Computed values

With GLLB-SC, we obtain for CdCN2 (R-3m) a theoretical band gap of 4.0 eV.
Calculations on GaO₁₂Sc₃Y₄ (P1̄, no. 2) with MACE-MPA-0 (machine-learned potential) (remark: without LO-TO splitting) yield a highest zone-center phonon of 645 cm-1.
With rev-vdW-DF2, we obtain for F₆MoPb (R3̄m, no. 166) a density of states within about 0.2 eV of the Fermi level of 0.914 states/eV per atom, a spin polarisation near the Fermi level of 100 % and a largest spin moment on one atom of 1.708 μB.
With PBEsol, we obtain for MgPd₂Ti (Cmmm, no. 65) a formation energy of -0.6 eV/atom.
With r2SCAN-L, we obtain for GaRh₆Ti (P4/mmm, no. 123) a density of states within about 0.2 eV of the Fermi level of 0.819 states/eV per atom.
Calculations on rutile-type tantalum dioxide (+2.25% [100] uniaxial strain) with PET-MAD-S 1.6 (machine-learned potential) yield a volume of 12 Å³/atom. In the lab, unstrained TaO2 (I41/a) shows a volume of 11.31 Å³/atom (diffraction).
Calculations on Al₃As₄Ga₂N (R3m, no. 160) with HSE06 (remark: doubtful: it includes the strain energy of another functional's geometry) yield a formation energy of -0.5 eV/atom.
With BEEF-vdW, we obtain for CaFeGeO₆Sr (F4̄3m, no. 216) a magnetic moment of 0.4 μB/atom.